According to HSE06@PBE, In4Al2P5Sb (Pm, monoclinic) has a calculated electronic band gap of 1.0 eV.
At the PBE level, a two-dimensional (2D) nanosheet of HfPtS4 shows an electron affinity χ of 5.2 eV.
At the r²SCAN level, V_P^{0} (site 2 of 2) in LaYP2O8 (I-4m2, tetragonal) (supercell size: 36 atoms, reference: pure elements) shows an E_f of 16.8 eV.
At the PBE level, W_Ta in Hf2TaNbN4 (P3m1, trigonal) (site fraction 1/4) shows a near-Fermi-level density of states (DOS, window half-width ≈ 0.4 eV) of 0.257 states/eV per atom.
According to HSE06, β-ZrNCl has a calculated electronic band gap of 2.7 eV. Experiment gives it a band gap of 2.5 eV.
At the LDA level, a two-dimensional (2D) nanosheet of AuHO2 (Pmn21, orthorhombic) (5-layer) (remark: doubtful) shows an E_vac − E_VBM of 6.7 eV.
According to PBEsol, Ge_Bi^{0} (site 1 of 2) in a sheet of GeBi2Te4 (supercell size: 28 atoms, reference: pure elements) has an E_f of 0.3 eV.
According to HSE03, the (11-20) surface plane of w-BN (film thickness 5.1 Å) has an electron affinity χ of 2.2 eV. As measured, BN (cubic, F-43m) has an electron affinity of -0.3 eV.
At the HSE06 level, the (11-20) surface plane of ordered ZnS0.5Te0.5 (P3m1, trigonal) (film thickness 8.1 Å) shows a calculated electronic band gap of 2.9 eV. In experiments on bulk ZnS0.5Te0.5 (alloy), the band gap is 2.36 eV.
According to PET-OMAD-S (machine-learned potential), C_P in In3P2As (P-3m1, trigonal) (site fraction 1/8) has an energy of substitution of 3.4 eV.
According to r²SCAN, O_N (site 1 of 2) in Hf2CN (C2/m, monoclinic) (25% O doping) (remark: doubtful: the average over energy may be far from the value at the Fermi level itself, and can even change the other way) has a near-Fermi-level density of states (DOS, window half-width ≈ 0.4 eV) of 0.239 states/eV per atom.
According to PBEsol, D022-TiGa3 has a near-Fermi-level density of states (DOS, window half-width ≈ 0.2 eV) of 0.356 states/eV per atom and an average electron speed at the Fermi level of 5.552 10⁵ m/s.
According to PBEsol+D3(BJ), InPS4 (I-4, tetragonal) has a calculated largest eigenvalue gap in the neighborhood of the Fermi level of 2.337 eV and a calculated E_LUMO − E_HOMO of 2.337 eV. Experiment gives InPS4 (I-4) a band gap of 3.44 eV.
At the PBE level, the (111) surface plane of NiAg3 (Pm-3m, cubic) (film thickness 4.5 Å) shows a work function φ of 4.7 eV.
At the MACE-MPA-0 (machine-learned potential) level, Co4PdPtNi8 (P2/m, monoclinic) shows an E_f of 0.1 eV atom⁻¹.
According to PBEsol, SnGeSiN4 (Cm) has a calculated largest eigenvalue gap in the neighborhood of the Fermi level of 0.982 eV and a calculated E_LUMO − E_HOMO of 0.982 eV.
According to LDA, Y3InAlN5 (Imm2, orthorhombic) has a harmonic average of the effective mass of holes over crystal directions of 0.454 m_0.
According to SevenNet-l3i5+D3(BJ) (machine-learned potential), BiSb3O4Br4 (I4mm, tetragonal) has a Γ-point frequency of the computational cell's topmost phonon branch of 498.2 1/cm and an enthalpy of mixing ΔH_mix from the P4/nmm end members BiOBr and SbOBr of -14.24 meV per atom.
According to PBE, the (100) surface plane of W2Mo (Cmmm, orthorhombic) (film thickness 9.0 Å) has a surface energy γ of 3.1 J/m^2.
According to PBE, a two-dimensional (2D) nanosheet of ordered SnSe0.5S1.5 has an E_vac − E_VBM of 6.5 eV.
According to LDA, Ca3S2Se (P-6m2) (remark: doubtful: it includes the strain energy of another functional's geometry) has an E_f of -2.2 eV atom⁻¹.
According to MACE-MPA-0 (machine-learned potential), MnZnSe2 (P-3m1, trigonal) has a K_0 of 66 GPa. In experiments on Zn0.5Mn0.5Se (alloy), the bulk modulus is 55 GPa (ultrasonic).
At the PBEsol level, AlSnN2Br (I-4m2, tetragonal) (remark: without LO-TO splitting) shows a maximum zone-center phonon frequency (no LO-TO splitting) of 826 1/cm.
According to optB88-vdW, Bi_Nb (site 1 of 3) in TaNb6C7 (R-3m, rhombohedral) (16.7% Bi doping) (remark: doubtful: the average over energy may be far from the value at the Fermi level itself, and can even change the other way) has a near-Fermi-level density of states (DOS, window half-width ≈ 0.4 eV) of 0.351 states/eV per atom.